Computed values

Compound, Symmetry, Case, Theory, Volume per atom [Å^3/atom], experiment
Co3PdSi4, "R3, rhombohedral", -2% isotropic strain within the (10-10) plane, WC, 11.2, -
Ca2RuSnO6, "P4/mmm, tetragonal", -, SevenNet-l3i5 (machine-learned potential), 12.8, -
In4PAsSb2, Cm, +1% biaxial strain in the (001) plane, PBEsol, 30.9, -
trigonal Se, "P3_221, trigonal", pressure: 2 GPa, PBE+D3, 23.6, Se (P3121) at ambient pressure: volume 26.10 Å³/atom (diffraction)
WTaNbMo3, "Cmm2, orthorhombic", -, PBEsol, 16.1, -
FeCoNi2, "Pmm2, orthorhombic", -1.2% isotropic strain within the (100) plane, PBEsol, 10.5, -
VPtTe4, "P2/m, monoclinic", pressure: 6 GPa, PET-OMat-S (machine-learned potential), 23.8, -
InAlAsBi, Pmm2, -, PET-OMat-S (machine-learned potential), 31.3, -
CuSn5O6, Cm, at 10 GPa, PBE+D3(BJ), 14.2, -
Co4Ni3Cu, "Pmmm, orthorhombic", pressure: 2 GPa, LDA, 10.1, -
Mg2CdZnS4, "P4mm, tetragonal", pressure: 1.5 GPa, PBEsol, 17.4, -
W4MoCAs4, P3m1, -1.5% biaxial strain in the (11-20) plane, PBE, 14.8, -
cubic perovskite BaMoO3, "Pm-3m, cubic", -, PBE, 13.4, -
ZrTe2, Pa-3, -, r2SCAN+D3(BJ), 30.1, -
S, Pm-3m, -, PBE, 17.1, S (Fddd): volume 25.78 Å³/atom (diffraction)
TiO2-II, "Pbcn, orthorhombic", -, LDA, 9.9, TiO2 (P42/mnm): volume 10.40 Å³/atom (diffraction)